Calculated properties

## MgAl<sub>2</sub>SnO<sub>6</sub> (R3)
SevenNet-l3i5 (machine-learned potential) results
shear modulus (VRH average): 98.46 GPa
E<sub>Hill</sub>: 249.8 GPa
elastic stiffness constant C<sub>11</sub>: 346.9 GPa
elastic stiffness constant C<sub>12</sub>: 138.9 GPa
elastic stiffness constant C<sub>13</sub>: 91.47 GPa
elastic stiffness constant C<sub>33</sub>: 293.4 GPa

## ordered RbTe<sub>0.75</sub>Se<sub>0.25</sub> (Pm)
GLLB-SC results
average electron effective mass: 1.03 m_0

## ordered Ba<sub>0.8</sub>Ca<sub>0.2</sub>O (I4/m)
MACE-MPA-0 (machine-learned potential) results
mean atomic volume: 20 Å³ per atom

## V<sub>2</sub>Au<sub>3</sub>Zn (P4/mmm)
SOGGA11 results
remark: not the ground state; doubtful
density of states within about 0.2 eV of the Fermi energy: 0.971 states/eV per atom

## InAl<sub>3</sub>STe<sub>5</sub> (Cm)
DFT-r2SCAN results
calculated band gap E<sub>g</sub>: 1.2 eV

## VS<sub>3</sub> (P-1)
PBEsol+DMFT results
calculated band gap E<sub>g</sub>: 0.0 eV

## CSe<sub>2</sub> (Pbcn)
optB88-vdW results
E<sub>form</sub>: 0.7 eV atom⁻¹

## K<sub>2</sub>NiPbO<sub>4</sub> (P2/m), ferromagnetic order
DFT-PBEsol results
total magnetic moment per atom: 0.2 μB per atom

## MgSnCl6 (P312)
N12-SX results
calculated band gap E<sub>g</sub>: 3.2 eV

## LiNbO3-type ZnSnO3 (R3c), +1.2% uniaxial strain along [1-100]
DFT-PBEsol results
average electron effective mass: 0.18 m_0

## ScHf<sub>2</sub>Fe<sub>9</sub> (R-3m), under biaxial strain of +1.5% in the (0001) plane
DFT-PBEsol results
density of states within about 0.4 eV of the Fermi energy: 1.045 states/eV per atom
spin polarization near E<sub>F</sub>: -6.10 %
largest local spin magnetic moment μ<sub>spin</sub>: 1.897 Bohr magnetons
average in-plane stress (tensile positive): 4.255 GPa

## Rb<sub>2</sub>FeF<sub>5</sub> (P4/mmm)
DFT-r2SCAN results
mean atomic volume: 19 Å³ per atom
expt.: Rb2FeF5 (Pnma): volume = 16.48 Å³/atom (diffraction)

## C<sub>29</sub>H<sub>23</sub>OP (Cc), under 0.5 GPa
rVV10 results
mean atomic volume: 10 Å³ per atom
expt.: C29H23OP (Cc) at ambient pressure: volume = 10.57 Å³/atom (273 K, diffraction)

## In<sub>2</sub>Te<sub>2</sub>S<sub>3</sub> (C2/m)
HSE06+D3 results
calculated E<sub>g</sub>^dir: 1.374 eV
m<sub>h</sub>* (harmonic average over directions): 0.250 m_0

## C<sub>16</sub>H<sub>6</sub>N<sub>4</sub>O<sub>4</sub> (P2<sub>1</sub>), under 4.5 GPa
PET-OMAD-S+D3(BJ) (machine-learned potential) results
lowest optical phonon frequency at Γ (imaginary shown as negative): 39.31 1/cm

## BeHg<sub>4</sub>Se<sub>5</sub> (I-4)
PET-OMat-S (machine-learned potential) results
E<sub>form</sub>: -0.3 eV atom⁻¹

## orthorhombic Y4SiPTe2 (Imma)
DFT-PBEsol results
E<sub>form</sub>: -1.3 eV atom⁻¹

## CdBi<sub>2</sub>S<sub>4</sub> (R-3m)
vdW-DF-cx results
calculated E<sub>g</sub>^dir: 0.854 eV

## Co8Ag (I4/mmm)
PET-OMat-S (machine-learned potential) results
lowest optical phonon frequency at Γ (imaginary shown as negative): -119.2 1/cm

## MnNiZn6 (I4/mmm), at 12 GPa
DFT-r2SCAN results
reflectance at 589 nm: 58.64 %
optical constant n at 589 nm: 1.992
extinction coefficient at 589 nm: 3.211
optical constant n at 193 nm: 1.023
extinction coefficient at 193 nm: 2.308

## BaCaCdAs<sub>2</sub> (Cmc2<sub>1</sub>)
HSEsol results
calculated band gap E<sub>g</sub>: 1.3 eV

## delafossite CuGaO<sub>2</sub> (R-3m), [1-100]–[0001] shear strain: +1.12%
PBEsol+D3 results
strain energy per atom: 0.107 meV/atom
stress in shear: 0.261 GPa

## Mo<sub>4</sub>VN<sub>4</sub> (I4/m)
DFT-r2SCAN results
density of states within about 0.2 eV of the Fermi energy: 0.387 states/eV per atom

## TaPd6Zn (P4/mmm), at 3 GPa
r²SCAN+SOC results
density of states within about 0.2 eV of the Fermi energy: 0.359 states/eV per atom